Calculated properties

- tetragonal Pt2Cu5Ag (space group I4/mmm, No. 139): PET-OMAD-S (machine-learned potential) atomic volume 13.0 Å³ per atom
- Zn2SiO4-III (space group Pnma), +1% biaxial strain in the (010) plane: PBEsol atomic volume 12.5 Å³ per atom [lab value: unstrained Zn2SiO4 (R-3): volume 12.52 Å³/atom (diffraction)]
- tetragonal AgCuTl2S4 (space group I-42m, No. 121): HSE06 atomic volume 23.9 Å³ per atom
- HfWGe2Si2 (space group P4mm): HSE03+SOC electronic DOS in a window of about ±0.2 eV centered on the Fermi energy 0.233 states/eV per atom
- HfRhCuSi2 (space group I-4m2): PBEsol (remark: without LO-TO splitting) highest Γ-point phonon frequency 531 cm-1
- orthorhombic Mo2CoP (space group Amm2, No. 38): PBEsol electronic DOS in a window of about ±0.2 eV centered on the Fermi energy 0.323 states/eV per atom, Fermi velocity averaged over the Fermi surface 2.627 10⁵ m/s, Hill-averaged shear modulus G_H 82.23 GPa, modulus of elasticity (Hill average) 224.1 GPa, direction-averaged Drude plasma frequency 2.199 eV, product of resistivity and electron mean free path, averaged over directions 36.53 10⁻¹⁶ Ω m²
- Eu2FeH6 (space group Fm-3m), +0.5% biaxial strain in the (001) plane: r²SCAN atomic volume 10.7 Å³ per atom
- monoclinic Ca6Al2O (space group C2/m, No. 12): WC theoretical energy gap 0.00 eV
- Al3PAs2 (space group I-4m2), +1% biaxial strain in the (001) plane: GFN1-xTB (tight binding) atomic volume 21.7 Å³ per atom
- cubic Nb2VMn (space group Fm-3m, No. 225): PBEsol atomic volume 14.5 Å³ per atom
- tetragonal RbNa2SbO4 (space group I-42m, No. 121), (001) plane strained biaxially by +2%: MACE-MPA-0+D3(BJ) (machine-learned potential) E_strain 3.494 meV/atom, mean in-plane stress σ_∥ (positive = tensile) 1.636 GPa
- tetragonal Ta2W (space group P4/nmm, No. 129): PBEsol wavenumber of the lowest-lying optical phonon at the Brillouin zone centre (negative if imaginary) 74.90 cm-1
- hexagonal MoTaAlC (space group P63mc, No. 186): HSE06 atomic volume 13.6 Å³ per atom
- trigonal TiWSSe3 (space group P3m1, No. 156): rVV10 ΔH_f -0.73 eV per atom
- cubic Ag3PSe4 (space group P-43m, No. 215): PBEsol incompressibility 57 GPa
- rhombohedral BaHfS3 (space group R-3c, No. 167): HSE06 ΔH_f -2.04 eV per atom
- cubic ScZrRhCu (space group F-43m, No. 216), (001) plane strained biaxially by +2.25%: HISS theoretical energy gap 0.00 eV
- rhombohedral Li2CdSnBr6 (space group R3, No. 146), (10-10) plane strained biaxially by +0.75%: MACE-MPA-0 (machine-learned potential) (remark: without LO-TO splitting) highest Γ-point phonon frequency 212 cm-1
- rhombohedral La2PtAl3 (space group R-3m, No. 166), at 1 GPa: HSE06 (remark: without LO-TO splitting) highest Γ-point phonon frequency 312 cm-1
- Pt4AgTiCu4 (space group Pmmm): EAM (force field) (remark: doubtful: it relaxed to a cell whose proportions differ from the given one's by over 8%) Hill-averaged shear modulus G_H 49.25 GPa, modulus of elasticity (Hill average) 134.3 GPa, maximum zone-centre vibrational frequency of the computational cell 263.2 cm-1, ΔE_mix vs. Pmmm Pt4AgCu5 and Pmmm Pt4AgTi5 5.924 meV/atom, Poisson's ratio (Hill) 0.363, polycrystalline longitudinal elastic wave velocity v_l 4.004 km/s
- cubic LiLuPdSn (space group F-43m, No. 216), at the lattice parameters of LiLuNiSn: r²SCAN wavenumber of the lowest-lying optical phonon at the Brillouin zone centre (negative if imaginary) 158.5 cm-1
- cubic BaFeO3, (111) plane strained biaxially by -1.2%: r²SCAN magnetic moment 0.80 μB/atom [lab value: unstrained BaFeO3 (cubic perovskite, Pm-3m): saturation moment per atom 0.7 μB (powder, in a saturating field, magnetisation)]
- tetragonal Ta8AlGaGe2 (space group P422, No. 89), (001) plane strained biaxially by -2.4%: PET-OMAD-S (machine-learned potential) E_strain 19.59 meV/atom, mean in-plane stress σ_∥ (positive = tensile) -8.049 GPa
- rhombohedral Pb2Sn2SeTe3 (space group R3m, No. 160), (0001) plane strained biaxially by +0.5%: rev-vdW-DF2 atomic volume 32.2 Å³ per atom